First-principles data

Al2SeS2 [Cc] | r2SCAN | bulk modulus K 36 GPa
Zn24V15O64As [Cm] | r2SCAN | formation energy per atom -2.11 eV/atom
triclinic cupric tungstate | r2SCAN+U | mean atomic volume 11.1 Å3/atom; vs expt.: volume = 11.02 Å³/atom (diffraction)
AlSmCaO4 [I4mm] | r2SCAN+rVV10 | formation energy per atom -3.56 eV/atom
K2TlGdI6 [P21/c] | r2SCAN (remark: the magnetic order is undecided) | net spin moment 0.70 μB/atom
W15Sc16N48S [R3] | r2SCANh | bandgap calculated with spin–orbit coupling (SOC) 2.40 eV | D_calc 7.50 g/cm3 | decomposition energy ΔEd (compound minus competing phases) 106 meV atom⁻¹
HfBi4Si5O18 [Pm] | HSE06 | calculated band gap Eg 5.18 eV
Bi3LaSe6 [P2_1/m] | r2SCAN+rVV10 | elongation of the equilibrium crystal habit 1.32 | particle flatness (Wulff model) 1.12 | Wulff area fraction of the main facet family 20 % | area-weighted mean surface energy from the Wulff construction 0.46 J/m^2 | ΔEf (5 nm particle) -0.806 eV/atom | Wulff shape sphericity Ψ 0.92
realgar (As4S4) [P21/c] | r2SCAN+rVV10 | D_calc 3.55 g/cm3 | decomposition energy ΔEd (compound minus competing phases) -11 meV atom⁻¹ | cohesive energy 3.23 eV/atom; vs expt.: density = 3.55 g/cm³
2H-carborundum [P6_3mc] | an optimally tuned hybrid | calculated band gap Eg 3.48 eV; vs expt.: band gap = 3.2 eV (2H)
V12Ag11CaF72 [C2/m] | r2SCAN (remark: the magnetic order is undecided) | largest atom-resolved magnetic moment 0.18 μ_B | μ0M 0.01 T | magnitude of the spin polarization at the Fermi level 100 %
Sn2BeMgAs4 [I-4] | HSE06 | calculated direct gap Eg^dir 1.27 eV
CoMn3Si [P2_13] | r2SCAN (remark: the magnetic order is undecided) | net spin moment 0.68 μB/atom
MgZr [P4/mmm] | r2SCAN | elongation of the equilibrium crystal habit 1 | particle flatness (Wulff model) 1.1 | Wulff area fraction of the main facet family 31 % | area-weighted mean surface energy from the Wulff construction 1.424 J/m^2 | ΔEf (5 nm particle) 0.322 eV/atom | Wulff shape sphericity Ψ 0.97
La4Si3 [I-43d] | PBEsol | bulk modulus K 54 GPa
GdGa3 [P63/mmc], (10-10) surface | r2SCAN | E_surf 1.04 J/m^2
SnHf3O8 [P2] | a learned potential, on slabs that it relaxed and DFT didn't | weighted surface energy ⟨γ⟩ from the Wulff construction (slabs optimised with an ML potential, not with DFT) 1.74 J/m^2 | Wulff area fraction of the main facet family from slabs relaxed with a machine-learning potential but not with DFT 30 % | Wulff shape flatness (MLIP-relaxed slabs, no DFT relaxation) 1.1 | equilibrium morphology elongation (slabs optimised with an ML potential, not with DFT) 1.04 | sphericity Ψ of the Wulff construction from slabs optimized with a machine-learned interatomic potential and not with DFT 0.94
AlTi2HfN [Cmcm] | r2SCAN | formation energy per atom -1.08 eV/atom
Sn15MnTe16 (310) [Im-3m] | r2SCAN+rVV10 | E_surf 0.38 J/m^2
Bi4Ni3U3 [I-43d] | r2SCAN (remark: the magnetic order is undecided) | net spin moment 0.00 μB/atom
CaRu4Bi12 [Im-3] | r2SCAN | D_calc 10.65 g/cm3 | decomposition energy ΔEd (compound minus competing phases) 85 meV atom⁻¹ | cohesive energy 3.24 eV/atom | DOS at the Fermi level 0.88 per eV per atom
Ca6GeO8 [Fm-3m] | r2SCAN | formation energy per atom -2.95 eV/atom
Al5CuO8 (100) [F-43m] | r2SCAN+rVV10 (remark: may be polar) | E_surf 1.40 J/m^2
BaSr2MgSi2O8 [P-3m1], (01-11) surface | r2SCAN | E_surf 1.06 J/m^2